Simulation summary

β-Sb<sub>2</sub>O<sub>3</sub>, +4.5% biaxial strain in the (001) plane, other dimensions held; HSE06@PBE; calculated band-gap energy 3.23 eV; vs experimental value: unstrained Sb2O3 (Pccn): band gap = 3.32 eV (powder, UV-Vis diffuse reflectance)
trigonal TaMoN (tantalum molybdenum nitride) (P3m1, no. 156); TPSS; formation enthalpy -0.45 eV/atom